Calculated properties

According to DFT (LDA), CdMnAsCl [P3m1] (on the lattice of CdZnAsCl) has a net magnetization of 1.24 μB per atom.
At the DFT-PBE level, alpha-FeF₃ (remark: not the ground state) shows a net magnetization of 1.25 μB per atom.
At the DFT-r2SCAN level, FeHfSr₂O₆ [Fm-3m, No. 225] (remark: doubtful) shows a net magnetization of 0.20 μB per atom.
At the DFT-PBE level, Fe₂Hf [Fd-3m, No. 227] shows a net magnetization of 1.02 μB per atom. In the lab, it shows a net moment of 1.12 μB/atom (at 4.2 K).
According to PBE+U, ZnCo₇O₈ [Cm, No. 8] has a net magnetization of 0.19 μB per atom.
According to PBE+U, VLiTe₃O₁₂ [P2, No. 3] has a net magnetization of 0.00 μB per atom.
At the DFT-PBE level, FeB [Pnma, No. 62] shows a net magnetization of 0.56 μB per atom. Experiment gives it a saturation moment per atom of 0.56 μB (extrapolated to 0 K).
At the DFT-r2SCAN level, CrLaGe₃ [P6₃/mmc, No. 194] (+3% uniaxial strain along [11-20], other dimensions held) shows a net magnetization of 0.37 μB per atom. Measurements on unstrained CrLaGe3 (hexagonal, P63/mmc) find a saturation moment per atom of 0.25 μB.
At the MS2 level, cubic perovskite CoSrO₃ [Pm-3m, No. 221] (spins ferromagnetic) shows a net magnetization of 0.48 μB per atom. Measurements on CoSrO3 (Pm-3m) find a net moment of 0.5 μB/atom (on a bulk sample).
According to PBE0@PBE, RuLaSr₂O₆ [R-3, No. 148] has a net magnetization of 0.30 μB per atom.
According to DFT-r2SCAN, DyCaSrSbO₆ [F-43m, No. 216] has a net magnetization of 0.50 μB per atom.
According to DFT-r2SCAN, murdochite-type Ni6MnO8 [Fm-3m] has a net magnetization of 0.20 μB per atom.